monoclinic Ge3STe2 (space group Cm) / DFT (PBEsol) / average volume per atom 24 Å3/atom
monoclinic AlInPAs (space group Cm) / PET-OMAD-S (machine-learned potential) / average volume per atom 24 Å3/atom
TaIrSi2 (space group Pmn21) / DFT (PBE) / average volume per atom 15 Å3/atom
tetragonal hafnium titanate (HfTiO4) (space group I-4m2) / DFT-LDA / average volume per atom 12 Å3/atom
nickel (Ni) / DFT (PBE) / average volume per atom 11 Å3/atom; vs experiment: volume 10.94 Å³/atom (diffraction)
monoclinic rubidium germanium trichloride (RbGeCl3) (space group P2_1/m) / DFT (PBEsol) / average volume per atom 30 Å3/atom; vs experiment: volume 30.86 Å³/atom (diffraction)
orthorhombic lithium orthothiogermanate (Li4GeS4) (space group Cmcm) / DFT (PBE) / average volume per atom 19 Å3/atom; vs experiment: Li4GeS4 (Pnma): volume 18.59 Å³/atom (diffraction)
hexagonal aluminium nitride (AlN) (space group P-6m2) / rVV10 / average volume per atom 13 Å3/atom; vs experiment: AlN (P63mc): volume 10.43 Å³/atom (diffraction)
calcite-type cadmium(II) carbonate / r2SCAN meta-GGA / average volume per atom 12 Å3/atom; vs experiment: volume 11.39 Å³/atom (diffraction)
cubic Nb3Au (space group Pm-3n) / DFT-LDA / average volume per atom 17 Å3/atom; vs experiment: volume 17.73 Å³/atom (diffraction)
trigonal Cd4MgZnSe2Te4 (space group P3m1) / DFT (PBEsol) / average volume per atom 31 Å3/atom
CdCl2 (space group R-3m) / r2SCAN+D3(BJ) / average volume per atom 25 Å3/atom; vs experiment: volume 24.94 Å³/atom (diffraction)
YAlSc8N10 (space group Cmmm) / PET-OMat-S (machine-learned potential) / average volume per atom 12 Å3/atom
rutile titanium(IV) oxide (space group P4_2/mnm) / DFT (PBEsol) / average volume per atom 10 Å3/atom; vs experiment: volume 10.38 Å³/atom (diffraction)
hexagonal IrPt3Ag4 (space group P-6m2) / PET-OMat-S (machine-learned potential) / average volume per atom 16 Å3/atom
monoclinic ZrSnS4 (space group C2/m) / r2SCAN+rVV10 / average volume per atom 23 Å3/atom
CaGaGeH (space group P3m1) / SevenNet-0+D3(BJ) (machine-learned potential) / average volume per atom 17 Å3/atom; vs experiment: volume 17.90 Å³/atom (diffraction)
orthorhombic Mg3PAs (space group Cmme) / PBE+D3(BJ) / average volume per atom 22 Å3/atom
Hf3ZrSe7Te (space group Cm) / PBE+D3(BJ) / average volume per atom 25 Å3/atom
tetragonal Al3In (space group I4/mmm) / PET-OMat-S (machine-learned potential) / average volume per atom 19 Å3/atom
rhombohedral BaSrCuO2Br (space group R3m) / MACE-MPA-0 (machine-learned potential) / average volume per atom 25 Å3/atom
tetragonal FeCoPt6Ni4 (space group I4/mmm) / EAM (force field) / average volume per atom 13 Å3/atom
delafossite LaCuO2 (space group R-3m) / MACE-MPA-0 (machine-learned potential) / average volume per atom 18 Å3/atom; vs experiment: volume 18.10 Å³/atom (diffraction)
zincblende gallium mononitride (space group F-43m) / optB88-vdW / average volume per atom 12 Å3/atom; vs experiment: GaN (P63mc): volume 11.52 Å³/atom (diffraction)